DFT results

Experiment gives bulk LuVO4 (I41/amd) a band gap of 3.76 eV (optical absorption). At the HSE06 level, a zircon-type LuVO<sub>4</sub>(100) slab in I4<sub>1</sub>/amd, No. 141 (10.5 Å slab) shows a calculated VBM–CBM gap of 4.38 eV.
At the HSE06 level, a neutral Hf vacancy (next to 2 S and 4 Se) in a sheet of Hf2TaSSe5 (27-atom cell) (remark: doubtful) shows a mean density of states in a window of roughly ±0.4 eV centred on E<sub>F</sub> of 0.193 states/eV per atom.